Simulation summary

## monoclinic Co2Pt3Ni in C2/m, #12, -1.5% isotropic strain within the (001) plane
EAM (force field) results
mean atomic volume: 12.7 Å³ per atom

## cubic calcium disilicide (CaSi2) in P4_132, #213
revTPSS results
mean atomic volume: 21.3 Å³ per atom
observed: CaSi2 (P-3m1): volume = 22.25 Å³/atom (diffraction)

## Co2ZrSi6 in P-3m1, +2% biaxial strain in the (11-20) plane
revPBE results
mean atomic volume: 15.2 Å³ per atom

## Hf3ZrSe8 in C2/m, P-3m1 order
PET-MAD-S 1.6+D3(BJ) (machine-learned potential) results
mean atomic volume: 25.2 Å³ per atom

## rhombohedral scandium aluminate (ScAlO3) in R3c, #161, uniaxial strain ε = -1.2% along [0001]
rigid-ion Morse (force field) results
mean atomic volume: 10.0 Å³ per atom
observed: unstrained ScAlO3 (Pnma): volume = 9.30 Å³/atom (283 K, diffraction)

## rhombohedral Bi2Sb2Se3Te3 in R3m, #160
PBE+D3(BJ) results
mean atomic volume: 29.8 Å³ per atom

## trigonal Hf2N2S in P-3m1, #164
PET-OMat-S+D3(BJ) (machine-learned potential) results
mean atomic volume: 14.0 Å³ per atom

## orthorhombic HfTi2Si3 in Cmmm, #65
PET-OMAD-S (machine-learned potential) results
mean atomic volume: 15.3 Å³ per atom

## cubic ordered AlP0.25As0.75 in P-43m, #215, uniaxial strain ε = +1% along [001]
GFN1-xTB (tight binding) results
mean atomic volume: 21.6 Å³ per atom

## tetragonal Mn6Ga2CN in P4/mmm, #123, uniaxial strain ε = -2.25% along [001]
GGA-PBE results
mean atomic volume: 10.7 Å³ per atom

## rhombohedral barium titanate, at a pressure of 12 GPa
rigid-ion Morse (force field) results
remark: doubtful
mean atomic volume: 12.0 Å³ per atom
observed: BaTiO3 (R3m) at ambient pressure: volume = 12.84 Å³/atom (diffraction)

## In2GaAs3 in P3m1
r²SCAN results
mean atomic volume: 26.6 Å³ per atom

## rhombohedral NaLiNb2O6 in R3, #146
PET-OMAD-S (machine-learned potential) results
mean atomic volume: 11.4 Å³ per atom

## orthorhombic RuNiGe2 in Pmn2_1, #31
r²SCAN results
mean atomic volume: 14.1 Å³ per atom

## orthorhombic VMoGeSi3 in Amm2, #38
PET-OMat-S (machine-learned potential) results
mean atomic volume: 13.7 Å³ per atom

## hexagonal Ba3LuV2O9 in P6_3/mmc, #194
PBE+U results
mean atomic volume: 14.1 Å³ per atom

## γ-platinum dibismuthide, -3% isotropic strain within the (0001) plane
PET-MAD-S 1.6 (machine-learned potential) results
mean atomic volume: 26.3 Å³ per atom
observed: unstrained PtBi2 (Pa-3): volume = 25.09 Å³/atom (diffraction)

## trigonal Mo2S2SeTe in P3m1, #156
rVV10 results
mean atomic volume: 21.1 Å³ per atom

## trigonal ordered MoS1.5Se0.5 in P3m1, #156
rVV10 results
mean atomic volume: 19.0 Å³ per atom

## rhombohedral AgCuBr2 in R3m, #160, uniaxial strain ε = +0.75% along [0001]
PET-OMAD-S (machine-learned potential) results
mean atomic volume: 24.9 Å³ per atom

## trigonal PbSi3C2Ge2 in P3m1, #156
LDA results
mean atomic volume: 16.1 Å³ per atom

## TaNb5As2P4 in Imm2, +1% uniaxial strain along [001]
SevenNet-0 (machine-learned potential) results
mean atomic volume: 16.9 Å³ per atom

## NbTiO4 in Cmmm
MACE-MPA-0 (machine-learned potential) results
mean atomic volume: 11.5 Å³ per atom

## hexagonal AgAl in P-6m2, #187
SevenNet-0 (machine-learned potential) results
mean atomic volume: 17.0 Å³ per atom
observed: AgAl (R-3m): volume = 17.18 Å³/atom (diffraction)